formula  symmetry  system  experiment  functional  remark  mean atomic volume [Å³/atom]
SnSi3CGe3  Amm2  -  -  DFT-LDA  -  18
In5NP2As2  R3m  biaxially strained by -0.8% in the (0001) plane  -  r2SCAN+SOC  -  24
TaNbGeSi3  P4mm  -  -  HSE06 hybrid DFT  -  15
CsRbZn2Bi2  P4mm  -  -  r2SCAN+SOC  -  35
CdZn2S3  P31m  -  -  r2SCAN+D3(BJ)  -  21
RhPtNi2Cu4  Fmm2  -  -  PET-OMat-S (machine-learned potential)  -  12
K6AgAuO2  P-6m2  -  -  DFT (PBEsol)  -  31
SrNiF6  R-3m  -  volume = 12.02 Å³/atom (diffraction)  PET-MAD-S 1.6 (machine-learned potential)  -  12
B19 MoPt  -  -1% [001] uniaxial strain  -  MEAM (force field)  -  15
MgGeAs2  Pna21  -  -  r2SCAN-L  -  25
Sr2CuO3  Immm  biaxially strained by -2% in the (010) plane  unstrained Sr2CuO3 (Immm): volume = 14.54 Å³/atom (diffraction)  DFT-LDA  -  13
YZnPO  R-3m  -  -  r2SCAN+rVV10  -  16
Pt3Ga  Fmmm  -  Pt3Ga (P4/mbm): volume = 14.76 Å³/atom (diffraction)  DFT (PBEsol)  -  15
NaHTe  P21/m  -  -  HSE06 hybrid DFT  -  24
Sc5InN6  P2/m  -  -  PET-MAD-S 1.6 (machine-learned potential)  -  12
SnGeSi4  P3m1  pressure: 4 GPa  -  r2SCAN meta-GGA  -  22
NbO  Pm-3m  +2% biaxial strain in the (110) plane  unstrained NbO (Pm-3m): volume = 12.44 Å³/atom (diffraction)  r2SCAN+D3(BJ)  -  13
Ti6BP2  P-62m  -  -  r2SCAN meta-GGA  -  14
TiGaSi  Cmcm  pressure: 12 GPa  -  r2SCAN meta-GGA  -  14
NaLiHgF6  P312  -  -  PET-MAD-S 1.6 (machine-learned potential)  -  13
BaZnO2  P3121  -3.6% [0001] uniaxial strain  unstrained BaZnO2 (P3121): volume = 16.84 Å³/atom (diffraction)  r2SCAN+SOC  -  17
CaHAs  Pnma  -  -  DFT-LDA  -  18
NbW4Mo  C2/m  pressure: 2 GPa  -  DFT (PBEsol)  -  16
GdScO2  R-3m  -  -  DFT (PBEsol)  -  17
Ti2CdC MAX phase  -  -  -  SG4  -  15
Y2ZrNiCu2Al3  Amm2  -  -  HSE06 hybrid DFT  doubtful: it relaxed to a cell whose proportions differ from the given one's by over 8%  18
Ti2GaN  R-3m  pressure: 5 GPa  -  TM  -  13
La5TiIn2N2  I4/mmm  -  -  DFT (PBEsol)  -  24
BaZn2BiP  F222  -  -  r2SCAN meta-GGA  -  25
CaFeO2  C2/m  -  CaFeO2 (P4/mmm): volume = 12.69 Å³/atom (diffraction)  DFT (PBEsol)  -  11
Cd2ZnO3  Cc  -  -  DFT-LDA  -  14
ZnMoO4  P2/c  +3% uniaxial strain along [001]  unstrained ZnMoO4 (P-1): volume = 14.27 Å³/atom (diffraction)  LC-ωPBE  -  11